First-principles data

With SevenNet-0 (machine-learned potential), we obtain for Ba2CaTaSe6 (C2/m) a lowest optical-branch frequency at the BZ center (negative for an imaginary mode) of 20.27 cm-1.
Calculations on Ge1 Sc2 Te4 (C2/m) with SCAN0 yield a computed lowest direct bandgap of 2.037 eV.
Calculations on Ni4 Ru1 (Immm) with r2SCAN meta-GGA yield an atomic volume of 11.1 A^3/atom.
Calculations on ordered K0.5Li0.5NbS3 (R3) with SevenNet-0 (machine-learned potential) yield an E_f of -1.03 eV per atom.
Calculations on Cs3AuGe4 (Pmmn) (-1.5% uniaxial strain along [010], other dimensions held) with DFT (PBEsol) yield a computed lowest direct bandgap of 0.975 eV.
With DFT-LDA, we obtain for Cu1 Mn2 Se4 (Fd-3m) (parallel spin configuration) a net spin moment of 0.70 μ_B/atom.
Calculations on NbBAsO (P4/nmm) with SCAN+rVV10 yield an E_f of -0.32 eV per atom.
Calculations on Al1 La2 Si2 (Immm) (fixed Sc2AlSi2 cell) with LDA (VWN) yield a DOS within ~0.2 eV of EF of 0.531 states/eV per atom.
With r2SCAN meta-GGA, we obtain for BiNbO4 (Cmcm) a computed band gap of 2.91 eV. In the lab, BiNbO4 (phase not stated) shows a band gap of 3.5 eV.
Calculations on B2 Nb1 W1 (P1) (P1 ordering, 60% unlike pairs) with PET-OMAD-S (machine-learned potential) yield an atomic volume of 10.7 A^3/atom.
With r²SCAN+rVV10, we obtain for As3 B7 N2 P2 (Cm) an effective mass of electrons of 0.50 m_0.
Calculations on H1 S1 Sc1 (P-6m2) with r2SCAN meta-GGA yield a computed band gap of 1.23 eV.
With DFT (PBEsol), we obtain for Fe5 In2 Si1 (Fmmm) (remark: not the ground state) an atomic volume of 12.5 A^3/atom.
With CHGNet 0.3.0 (machine-learned potential), we obtain for Ag1 F6 Li1 V1 (P312) a lowest optical-branch frequency at the BZ center (negative for an imaginary mode) of -263.1 cm-1.
Calculations on I1 Ni1 O6 Rb1 (P312) (at 6 GPa) with PBEsol+DMFT yield a maximum PM-phase persistent d-shell moment of 0.039 μ_B and a max. instantaneous d moment of 1.170 μ_B.
With DFT (PBEsol), we obtain for Al11 Cr4 (P-1) a cell parameter a of 5.038 angstrom, a lattice constant b of 5.096 angstrom, a cell parameter along the c axis of 8.878 angstrom, a volumetric mass density of 3.883 g/cm3, a nearest-neighbor distance averaged over all atoms of 2.497 angstrom and a shortest center-to-vertex distance in the Al coordination polyhedron of 2.445 angstrom.
Calculations on Ga5N4Sb (R3m) (+1% biaxial strain in the (0001) plane) with r²SCAN+rVV10 yield an atomic volume of 14.7 A^3/atom.
With DFT (PBEsol), we obtain for Mo1 O6 Sn2 (P42/mnm) (remark: doubtful: two programs disagree under PBEsol) an optical extinction coefficient at a wavelength of 589 nm of 0.667.
Calculations on Cs3 F1 O4 (I4/mmm) (at 8 GPa) with r2SCAN meta-GGA yield a DOS within ~0.2 eV of EF of 1.006 states/eV per atom.
With MACE-MPA-0 (machine-learned potential), we obtain for C1 Ge7 Si6 (R3m) a lowest optical-branch frequency at the BZ center (negative for an imaginary mode) of 41.23 cm-1.
With MACE-MPA-0 (machine-learned potential), we obtain for Si1 Te4 Zn2 (I-42m) (remark: without LO-TO splitting) a highest Γ-point phonon frequency of 344 cm-1.
With HSE06 hybrid DFT, we obtain for Sc4H11F (Cm) (remark: doubtful: it includes the strain energy of another functional's geometry) an E_f of -0.85 eV per atom.
With PBEsol+DMFT, we obtain for Mn1 Nb1 Pd6 (P4/mmm) a maximum PM-phase persistent d-shell moment of 4.141 μ_B and a max. instantaneous d moment of 4.210 μ_B.
Calculations on Mo1 Ni2 Si4 Zr1 (P4mm) with DFT-LDA (remark: doubtful: it includes the strain energy of another functional's geometry) yield an E_f of -0.62 eV per atom.
Calculations on Cd1 Se3 Zn2 (Cmc21) with evGW0@r²SCAN yield a computed lowest direct bandgap of 2.293 eV.
Calculations on C2H5N7O4 (P21/c) with CHGNet 0.3.0+D3(BJ) (machine-learned potential) (remark: doubtful: it relaxed to a cell whose proportions differ from the given one's by over 8%) yield an atomic volume of 9.4 A^3/atom. As measured, it has a volume of 9.37 Å³/atom (153 K, diffraction).
With DFT (PBEsol), we obtain for Ag4 Mg1 Ni1 S8 Si2 (Amm2) an E_f of -0.48 eV per atom.
Calculations on S4 W1 Zn1 (C2/c) with rev-vdW-DF2 yield an atomic volume of 21.8 A^3/atom.
Calculations on B2 Fe5 Hf1 (Immm) with PET-OMat-S (machine-learned potential) yield an E_f of -0.33 eV per atom.
Calculations on ordered AuAlSe0.5S1.5 (C2) with HSEsol yield an effective mass of electrons of 0.35 m_0.
With DFT (PBEsol), we obtain for C1 Ga2 Mn2 Sc2 (C2/m) a DOS within ~0.2 eV of EF of 0.599 states/eV per atom.
With PET-OMat-S (machine-learned potential), we obtain for Ag1 Ca1 Pd1 Sn2 (I-4m2) (remark: without LO-TO splitting) a highest Γ-point phonon frequency of 182 cm-1.